Calculated properties

When monoclinic Cs₂HfF₄Br₂ (space group C2/m, No. 12) (+1% (001) biaxial strain) is calculated with r²SCAN, the lattice parameter a is 14.56 Å, the b is 6.479 Å, the cell parameter along the c axis is 5.465 Å, the crystal density is 4.384 g/cm3, the ⟨dNN⟩ is 2.360 Å and the shortest F–X distance (X in the first shell) is 1.973 Å.
When C6H6IAs (space group P21/m) is calculated with rVV10 (remark: without LO-TO splitting), the ω_max(Γ) is 3074 1/cm.
When monoclinic La₂ZnIrO₆ (space group P2₁/c, No. 14) (at 7.5 GPa) is calculated with GGA-PBEsol, the electronic density of states near the Fermi level (within about 0.4 eV) is 0.525 states/eV per atom, the spin polarization P close to the Fermi level is -27.77 % and the largest local spin magnetic moment μ_spin is 0.499 μB. As measured, La2ZnIrO6 (monoclinic double perovskite, P21/c) at ambient pressure has an ordered moment of 0.87 μB (for Ir, 1.8 K, neutron powder diffraction).
When tetragonal Hf₄Ru₅Ga (space group P4/mmm, No. 123) is calculated with r²SCAN, the bulk modulus B is 212 GPa.